Calculated properties

Compound & Symmetry & Case & Method & Remark & Result & lab value \\
\hline
cubic SrF2 & Fm-3m & +1.2% biaxial strain in the (110) plane & MACE-MPA-0 (machine-learned potential) & - & strain energy 1.727 meV per atom; average of the two in-plane principal stresses (tension taken as positive) 1.337 GPa & - \\
monoclinic CuP₂ & P2₁/c & uniaxial strain ∥ [010]: +2.4% & PBEsol & - & electron effective mass 0.73 m₀ & - \\
trigonal NbMoS₃Se & P3m1 & at 1.5 gigapascals & optB88-vdW & - & average volume per atom 19 Å3/atom & - \\
HfZrO4 & P-4m2 & +2.4% biaxial strain in the (001) plane & PBEsol & - & strain energy 21.60 meV per atom; average of the two in-plane principal stresses (tension taken as positive) 13.13 GPa & - \\
trigonal ordered W₀.₅Mo₀.₅N & P3̄m1 & uniaxial strain ∥ [0001]: +0.5% & PBE & - & average volume per atom 10 Å3/atom & - \\
α-WP₂ & - & uniaxial strain ∥ [001]: +2.4% & r2SCAN & - & a-axis lattice constant 8.475 Å; b-axis length 3.172 Å; lattice parameter c 7.654 Å; theoretical density 9.154 g/cm3; mean nearest-neighbour (NN) spacing 2.386 Å; smallest first-neighbour distance of tungsten 2.485 Å & WP2 (alpha, monoclinic OsGe2-type, C2/m): a = 8.49, b = 3.162, c = 7.456 Å (single crystal, single-crystal X-ray diffraction, on the paper's own axes); unstrained WP2 (α, C2/m): density = 9.3 g/cm³ \\
PdNiBi2 & P-3m1 & - & PBE & - & average volume per atom 22 Å3/atom & - \\
monoclinic LaTaO₄ & P2/c & uniaxial strain ∥ [001]: -1% & r2SCAN & - & lowest Γ-point phonon frequency excluding acoustic modes (imaginary reported as negative) 101.6 cm⁻¹ & - \\
hexagonal LiCo₆P₄ & P6̄m2 & - & PBE & - & E_f -0.7 eV atom⁻¹ & - \\
P-AuBr & - & uniaxial strain ∥ [100]: -2% & PBE+D3(BJ) & - & lowest Γ-point phonon frequency excluding acoustic modes (imaginary reported as negative) 21.22 cm⁻¹; average electronic part of the relative permittivity 6.407; static refractive index n(0) averaged over directions 2.531 & - \\
YMn7O12 & Im-3 & - & r2SCAN & - & largest local spin magnetic moment μ_spin 3.950 μB & - \\
hexagonal W₂MoReS₈ & P6̄m2 & - & GFN1-xTB (tight binding) & doubtful: it relaxed to a cell whose proportions differ from the given one's by over 8%; without LO-TO splitting & highest optical phonon frequency at Γ 439 cm⁻¹ & - \\